DFT results

compound; symmetry; case; method; remark; highest zone-center phonon [cm⁻¹]; expt.
RhPdZnAl; P4mm; +3% uniaxial strain along [110]; PET-MAD-S 1.6 (machine-learned potential); without LO-TO splitting; 324; -
Ba2AgCu; R3m; -; DFT-LDA; without LO-TO splitting; 190; -
SrPd; R-3m; -; r2SCAN meta-GGA; without LO-TO splitting; 199; -
PbSnSSe; R3m; -; PET-OMAD-S (machine-learned potential); without LO-TO splitting; 214; -
zinc-blende SiGe; F-43m; -; DFT-LDA; without LO-TO splitting; 411; Si0.5Ge0.5 (diamond-type random alloy, Fd-3m): highest zone-centre phonon 490 cm⁻¹ (film, 300 K, Raman scattering)
In4GaP4Bi; Imm2; -; r2SCAN meta-GGA; without LO-TO splitting; 328; -
CsY2TlSe4; P-6m2; -; PET-MAD-S 1.6 (machine-learned potential); without LO-TO splitting; 231; -
Hf2Mo; I4/mmm; same cell size and shape as Ti2Mo; GGA-PBEsol; without LO-TO splitting; 208; -